Simulation summary

We ran PBEsol on TaZr3Co4 (Pmmm, orthorhombic) and found that its volume per atom is 15.1 Å³/atom. When Mn4CuAl5 (P4/mmm, tetragonal) is calculated with PBEsol, the volume per atom is 12.7 Å³/atom. When KBaAs (P-62m, hexagonal) is calculated with PBEsol, the volume per atom is 33.8 Å³/atom. We ran HSE03 on ScPt2Pb (Cmcm, orthorhombic) and found that its volume per atom is 19.5 Å³/atom. We ran r²SCAN+D3(BJ) on Ti2Ta2Se7Te (Pm) and found that its volume per atom is 22.7 Å³/atom. When Li2SiF6 (P321) is calculated with PBEsol, the volume per atom is 9.9 Å³/atom. We ran HSE06 on Ba2Mg2Sb3 (C2/m, monoclinic) (+0.5% [001] uniaxial strain) and found that its volume per atom is 34.4 Å³/atom. Measurements on unstrained CuNbO3 (C2/m) find a volume of 13.54 Å³/atom (diffraction). We ran r²SCAN on CuNbO3 (C2/m) (+1.5% uniaxial strain along [100]) and found that its volume per atom is 13.9 Å³/atom. When CsLiAgF6 (P-31c, trigonal) is calculated with PBEsol, the volume per atom is 17.6 Å³/atom. When AuSbS2 (Pnma, orthorhombic) (under 3 GPa) is calculated with PBEsol, the volume per atom is 21.4 Å³/atom. We ran rev-vdW-DF2 on WMo3S4Se2Te2 (P3m1, trigonal) (4% unlike-species pairs, P3m1 ordering) and found that its volume per atom is 20.3 Å³/atom. When Lu5Ru4In (P4/mmm, tetragonal) is calculated with PBEsol, the volume per atom is 19.0 Å³/atom. In experiments on Zr3N4 (I-43d), the volume is 10.94 Å³/atom (diffraction). When Zr3N4 (Pnma) is calculated with HSE06, the volume per atom is 12.3 Å³/atom. When CClN (Pmmn) is measured, the volume is 21.63 Å³/atom (diffraction). We ran LDA on CClN (I4mm, tetragonal) and found that its volume per atom is 21.0 Å³/atom. We ran PBEsol on BaEu4Y4 (I4/mmm, tetragonal) and found that its volume per atom is 34.7 Å³/atom. In the lab, Nb5Si3 (I4/mcm) at ambient pressure shows a volume of 15.91 Å³/atom (diffraction). When Nb5Si3 (I4/mcm, tetragonal) (under 8 GPa) is calculated with MACE-MPA-0 (machine-learned potential), the volume per atom is 15.6 Å³/atom. When CaMgCu2P2 (P-3m1, trigonal) is calculated with r²SCAN, the volume per atom is 16.7 Å³/atom. When CSe2 (P4_2/mnm, tetragonal) is calculated with SCAN+rVV10, the volume per atom is 30.1 Å³/atom. We ran SOGGA on Cs2CrClBr5 (I4mm, tetragonal) ((001) biaxial strain, ε = -2.4%) and found that its volume per atom is 30.6 Å³/atom. When In2ZnN (Cmcm, orthorhombic) is calculated with PBEsol, the volume per atom is 16.7 Å³/atom. We ran r²SCAN on Hf5C4O (Immm, orthorhombic) and found that its volume per atom is 12.4 Å³/atom. We ran r²SCAN on Cr8Ni (I4/mmm, tetragonal) and found that its volume per atom is 11.2 Å³/atom. We ran SCAN+rVV10 on Ta6Bi2P (P-62m, hexagonal) and found that its volume per atom is 18.3 Å³/atom. We ran r²SCAN on Fe4CoPd3 (P4/mmm, tetragonal) and found that its volume per atom is 13.2 Å³/atom.